Crystal	Symmetry	Case	Theory	Remark	Result	experiment
BaCu2As2	I4/mmm	(100) surface, 6.3 Å film	r2SCAN+D3(BJ)	-	density of electronic states g(E) within roughly 0.2 eV on either side of the Fermi level 0.584 states/eV per atom	-
disilicon dinitride oxide (Si₂N₂O)	Cmc2₁	(010)-oriented surface, 11.1 Å slab	MS2	doubtful: it includes the strain energy of another functional's geometry	surface formation energy 2.2 J/m²	-
antifluorite dimagnesium germanide(111) surface	-	3.7 Å slab	PW91	-	calculated bandgap 0.6 eV	bulk Mg2Ge (Fm-3m): band gap 0.54 eV (polycrystal)
W₃MoS₄Te₄	Pm	neutral H at an interstitial site, supercell of 24 atoms	r2SCAN+D3(BJ)	-	density of electronic states g(E) within roughly 0.4 eV on either side of the Fermi level 0.258 states/eV per atom	-